DFT results

[PBEsol] α-germanium telluride: formation energy from the elements = -0.10 eV/atom [experiment: formation enthalpy -49.5 kJ/mol (powder, 298 K)]
[RPBE] InGaAlP3 in P3m1, No. 156, -2.25% [1-100] uniaxial strain: lowest optical phonon frequency at Γ (imaginary shown as negative) = 60.75 cm⁻¹
[WC] zinc-blende Sn0.5Ge0.5 (remark: doubtful): density of states within about 0.2 eV of the Fermi energy = 0.051 states/eV per atom
[PBE] Pb2CdSeTe2 in P3m1, at 3 GPa: mean atomic volume = 29.8 Å^3/atom
[PBEsol] Ti3Ta5C4 in P3m1, No. 156, -0.5% [0001] uniaxial strain (remark: doubtful: the average over energy may be far from the value at the Fermi level itself, and can even change the other way): density of states within about 0.4 eV of the Fermi energy = 0.620 states/eV per atom
[PBE] β-PtO2 in Pnnm: theoretical direct band gap = 0.812 eV
[r2SCAN+rVV10] β-tin: density of states within about 0.2 eV of the Fermi energy = 0.434 states/eV per atom, average electron speed at the Fermi level = 13.53 10⁵ m/s
[PBEsol] ordered K0.5Na0.5CrF4 in Immm, No. 71: formation energy from the elements = -2.65 eV/atom
[PBEsol] wurtzite boron phosphide in P6_3mc, No. 186: mass per unit volume = 3.005 g/cm³, mean nearest-neighbour (NN) spacing = 1.952 Å, a-axis length = 3.180 Å, unit-cell edge length c = 5.275 Å, average P-site bond length (4 nearest neighbors) = 1.957 Å [experiment: BP (sphalerite, F-43m): density 2.9 g/cm³ (low-temperature form)]
[rSCAN] Ti2TaVO8 in Pmm2, +4.5% shear strain between [100] and [001]: theoretical energy gap = 0.00 eV
[SevenNet-0+D3(BJ) (machine-learned potential)] indium oxyfluoride in Fddd, No. 70: formation energy from the elements = -2.07 eV/atom
[r²SCAN] TaMnB2 in Amm2, No. 38, biaxially strained by -0.75% in the (010) plane: density of states within about 0.2 eV of the Fermi energy = 0.254 states/eV per atom, average electron speed at the Fermi level = 4.102 10⁵ m/s, spin polarisation near the Fermi level = 15.99 %, largest atomic spin magnetic moment = 2.366 Bohr magnetons
[revPBE] Ti4MoCAs4 in P3m1: total magnetic moment per atom = 0.09 μ_B/atom
[PBE] ordered Hg0.5Zn0.5F2 in Cmmm, No. 65: theoretical energy gap = 1.34 eV
[PBE+D3(BJ)] LiAuS in P63/mmc (remark: doubtful: it relaxed to a cell whose proportions differ from the given one's by over 8%): lowest optical phonon frequency at Γ (imaginary shown as negative) = -99.69 cm⁻¹
[PBEsol] MoFeB2 in Pmc2_1, No. 26: total magnetic moment per atom = 0.37 μ_B/atom